ordered Ga₀.₂₅Al₀.₇₅N (space group I4̄2m), biaxially strained by -4.5% in the (100) plane, cell otherwise fixed / DFT (PBE) / computed band gap 3.30 eV; vs expt.: Ga0.25Al0.75N (alloy, wurtzite, P63mc): band gap = 5.25 eV (film, 300 K, deep-UV photoluminescence)